DFT results

When Ho1 Rb1 S2 [R-3m] is calculated with r²SCAN+rVV10 (remark: without LO-TO splitting), the highest Γ-point phonon frequency is 283 cm-1.

When Mo1 S6 Se2 W3 [P3m1] is calculated with r²SCAN and r²SCAN+rVV10, the ordinary refractive index is 3.750 and the n (E ∥ c) is 2.408.

When Be1 O4 Zn3 [I-42m] (at 300 K) is calculated with DFT-r2SCAN, the κ_lat is 23 W m⁻¹ K⁻¹, the isotopically pure lattice thermal conductivity is 25 W m⁻¹ K⁻¹, the phonon thermal conductivity κph in grains of size 100 nm is 11 W m⁻¹ K⁻¹, the lattice thermal diffusivity is 7.8 mm²/s, the CV is 2.95 MJ/(m³ K) and the heat-capacity-weighted anharmonic linewidth (% of frequency) is 0.90.

When delafossite LuAgO2 [R-3m] is calculated with DFT-r2SCAN, the ε_inf is 4.84, the ionic dielectric constant is 5.48, the refractive index (RI) is 2.20, the birefringence δ is 0.063, the reflectance R (hν < Eg) is 0.141 and the electronic polarisability is 8.36 Å³ per formula unit.

When C1 Rh3 Tm1 [Pm-3m] is calculated with DFT-HSE06, the intrinsic carrier density at room temperature is 4.7e+20 cm^-3, the intrinsic carrier density at 600 K is 4.9e+20 cm^-3 and the intrinsic carrier density at 900 K is 5.6e+20 cm^-3.

When Ag6 Se8 Ta1 V1 [P-4m2] is calculated with r²SCAN and r²SCAN+rVV10, the static k value is 6.2.

We ran DFT-r2SCAN on cubic spinel ZnAl2S4 and found that its one-dimensional rms displacement of Zn atoms at 298 K is 0.089 Å, its one-dimensional rms displacement of Al atoms at 298 K is 0.083 Å and its one-dimensional rms displacement of S atoms at 298 K is 0.076 Å.

When Ca1 In4 Ir1 [Pmma] is calculated with r²SCAN+SOC (remark: The undoped crystal's own electrons and holes change the coefficient by 10 μV/K or more up to 10²¹ per cm³ at 300 K, up to 10²¹ at 600 K and up to 10²¹ at 900 K, and the second set's often at heavier doping and lower temperature too. Those values, of which some even have their sign reversed, hang on the overlap, and on giving electrons and holes the same relaxation time. HSE06 gives these bands no gap), the undoped thermopower at room temperature with ∇T along a is -1 μV K⁻¹, the undoped thermopower at 600 K with ∇T along a is 2 μV K⁻¹, the undoped thermopower at 900 K with ∇T along a is 6 μV K⁻¹, the intrinsic b-axis thermopower at room temperature is 1 μV K⁻¹, the intrinsic b-axis thermopower at 600 K is 2 μV K⁻¹ and the intrinsic b-axis thermopower at 900 K is 4 μV K⁻¹.

When Ba3V2S7 [P63] is calculated with r²SCAN+rVV10, the total magnetic moment per atom is 0.17 μB per atom.

We ran DFT-r2SCAN on Cu2Al2Te3S [C2] (remark: signs depend on the cell's orientation) and found that its nonlinear optical coefficient d14 is 15.9 pm/V, its nonlinear optical coefficient d23 is 12.9 pm/V, its nonlinear optical coefficient d22 is 12.5 pm/V and its nonlinear optical coefficient d16 is -4.16 pm/V.

When electrons in Pb4TiO6 [Cc] is calculated with r²SCAN+SOC, the 600 K Seebeck coefficient when doped to 1e+18 carriers per cubic centimeter is -644 μV K⁻¹, the 600 K Seebeck coefficient when doped to 1e+19 carriers per cubic centimeter is -446 μV K⁻¹, the 600 K Seebeck coefficient when doped to 1e+20 carriers per cubic centimeter is -250 μV K⁻¹ and the 600 K Seebeck coefficient when doped to 1e+21 carriers per cubic centimeter is -66 μV K⁻¹.

We ran DFT-r2SCAN on La3ScS6 [Pnnm] and found that its average LO phonon energy is 36 meV.

We ran DFT-r2SCAN on C1 O1 Sc2 [R-3m] and found that its one-dimensional rms displacement of Sc atoms at 298 K is 0.059 Å, its one-dimensional rms displacement of C atoms at 298 K is 0.063 Å and its one-dimensional rms displacement of O atoms at 298 K is 0.074 Å.

When S4 Se1 Te2 Y4 [C2/m] (at 600 K) is calculated with r²SCAN+rVV10, the phonon frequency below which 50% of the heat is carried is 47 cm-1 and the phonon frequency below which 90% of the heat is carried is 244 cm-1.

We ran DFT-r2SCAN on Mn1 Na1 P1 [P4/nmm] (at 600 K) and found that its median mean free path Λ of thermal energy carriers is 14 nm, its median vg of heat-carrying phonons is 2.9 km/s and its κ-weighted median phonon relaxation time is 4.2 ps.

We ran DFT-r2SCAN on CaSn [Cmcm] and found that its energy below which phonons contribute half of the electrical resistivity at 77 K is 9.7 meV.

We ran DFT-r2SCAN on Al3 B4 In1 O12 [R32] (at 300 K) and found that its grain-interior phonon thermal conductivity parallel to a at 100 nm grain size is 6.5 W m⁻¹ K⁻¹, its phonon thermal conductivity in the b direction inside one 100 nm grain is 6.5 W m⁻¹ K⁻¹ and its intragrain lattice thermal conductivity along c for a grain size of 100 nm is 7.4 W m⁻¹ K⁻¹.

We ran DFT-r2SCAN on double perovskite Ca3WO6 and found that its frequency ω of the strongest infrared-active mode is 546 cm-1, its integrated intensity of the strongest infrared absorption band is 1204 km/mol, its sum of IR intensities is 10516 km/mol and its highest polar longitudinal optical phonon frequency is 748 cm-1.

When rutile GeO2 is calculated with DFT-r2SCAN, the temperature derivative of thermal pressure in the a direction at room temperature is 3.8 MPa/K, the b-axis thermal pressure coefficient at room temperature is 3.8 MPa/K and the compressive thermal stress along c per unit temperature rise in a fixed cell at room temperature is 3.7 MPa/K.

When Li4Be3(PO4)3Cl sodalite is calculated with DFT-r2SCAN, the frequency ω of the strongest infrared-active mode is 1034 cm-1, the integrated intensity of the strongest infrared absorption band is 5146 km/mol, the sum of IR intensities is 15499 km/mol and the highest polar longitudinal optical phonon frequency is 1157 cm-1.

We ran r²SCAN+rVV10 on SrCaZnSbAs [Cmc21] (at 300 K) and found that its frequency ω at which the normalized cumulative κL of 100 nm grains reaches 50% is 58 cm-1 and its frequency ω at which the normalized cumulative κL of 100 nm grains reaches 90% is 122 cm-1.

We ran r²SCAN+SOC on positive charge carriers (holes) in 4M-YSeF and found that its 600 K Seebeck coefficient when doped to 1e+18 carriers per cubic centimeter is 554 μV K⁻¹, its 600 K Seebeck coefficient when doped to 1e+19 carriers per cubic centimeter is 357 μV K⁻¹, its 600 K Seebeck coefficient when doped to 1e+20 carriers per cubic centimeter is 172 μV K⁻¹ and its 600 K Seebeck coefficient when doped to 1e+21 carriers per cubic centimeter is 56 μV K⁻¹.

When positive charge carriers (holes) in Ag1 Hg1 O4 V1 [C2] is calculated with HSE06+SOC, the 600 K Seebeck coefficient when doped to 1e+18 carriers per cubic centimeter is 733 μV K⁻¹, the 600 K Seebeck coefficient when doped to 1e+19 carriers per cubic centimeter is 535 μV K⁻¹, the 600 K Seebeck coefficient when doped to 1e+20 carriers per cubic centimeter is 337 μV K⁻¹ and the 600 K Seebeck coefficient when doped to 1e+21 carriers per cubic centimeter is 145 μV K⁻¹.

When K2 Pd3 Se4 [Fddd] is calculated with r²SCAN+rVV10, the one-dimensional rms displacement of K atoms at 0 K is 0.071 Å, the one-dimensional rms displacement of Pd atoms at 0 K is 0.042 Å and the one-dimensional rms displacement of Se atoms at 0 K is 0.046 Å.

When Ge1 N1 O2 [Pm] is calculated with r²SCAN and r²SCAN+rVV10, the n for E ∥ (θ = 8° from z, φ = 180° from x) is 1.519, the n for E ∥ (θ = 82° from z, φ = 0° from x) is 1.632 and the n (E ∥ b) is 1.666.

When Cu4 Hf1 S4 [I-42m] is calculated with DFT-r2SCAN, the frequency of the most intense Raman mode is 419 cm-1, the percentage contribution of the strongest mode to the total integrated Raman intensity is 35, the scattering efficiency of the strongest Raman line is 2800 ×10⁻⁹ per cm per sr, the summed Raman efficiency ΣS_i (all peaks) is 8200 ×10⁻⁹ per cm per sr and the average electronic contribution to the dielectric constant is 7.66.

When Al2 Sr1 Te4 [I422] is calculated with r²SCAN+rVV10 and r²SCAN, the frequency of the most intense Raman mode is 149 cm-1, the percentage contribution of the strongest mode to the total integrated Raman intensity is 54, the scattering efficiency of the strongest Raman line is 4900 ×10⁻⁹ per cm per sr, the summed Raman efficiency ΣS_i (all peaks) is 9100 ×10⁻⁹ per cm per sr and the average electronic contribution to the dielectric constant is 6.60.

We ran r²SCAN+rVV10 on S3 Sb2 [P-1] and found that its V/N is 28.0 Å3/atom. As measured, S3 Sb2 (Pnma) has a volume of 24.41 Å³/atom (diffraction).

We ran r²SCAN+SOC on Ag2 S1 Se2 Sn1 [Cmc2_1] (remark: The undoped crystal's own electrons and holes change the coefficient by 10 μV/K or more up to 10¹⁸ per cm³ at 300 K, up to 10¹⁹ at 600 K and up to 10²⁰ at 900 K, and the second set's often at heavier doping and lower temperature too. Those values, of which some even have their sign reversed, hang on the gap, and on giving electrons and holes the same relaxation time. r2SCAN usually makes a gap too narrow. HSE06 gives these bands a gap of 0.80 eV) and found that its 300 K conductivity-to-relaxation-time ratio (undoped) is 0.017 ×10¹⁸ per Ω m s, its 600 K conductivity-to-relaxation-time ratio (undoped) is 0.42 ×10¹⁸ per Ω m s and its 900 K conductivity-to-relaxation-time ratio (undoped) is 1.4 ×10¹⁸ per Ω m s.

When ordered BeTe0.5Se0.5 [P-4m2] is calculated with DFT-r2SCAN, the formation energy is -0.66 eV per atom.

When B6 Br1 K3 O10 [R3m] is calculated with DFT-r2SCAN, the V/N is 13.1 Å3/atom. As measured, it has a volume of 13.12 Å³/atom (296 K, diffraction).

When positive charge carriers (holes) in Ca2 Cr1 N3 [P-1] is calculated with r²SCAN+SOC (remark: The undoped crystal's own electrons and holes change the coefficient by 10 μV/K or more up to 10¹⁹ per cm³ at 900 K, and the second set's often at heavier doping and lower temperature too. Those values, of which some even have their sign reversed, hang on the gap, and on giving electrons and holes the same relaxation time. r2SCAN usually makes a gap too narrow. HSE06 gives these bands a gap of 2.04 eV), the 300 K Seebeck coefficient when doped to 1e+18 carriers per cubic centimeter is 687 μV K⁻¹, the 300 K Seebeck coefficient when doped to 1e+19 carriers per cubic centimeter is 489 μV K⁻¹, the 300 K Seebeck coefficient when doped to 1e+20 carriers per cubic centimeter is 297 μV K⁻¹ and the 300 K Seebeck coefficient when doped to 1e+21 carriers per cubic centimeter is 132 μV K⁻¹.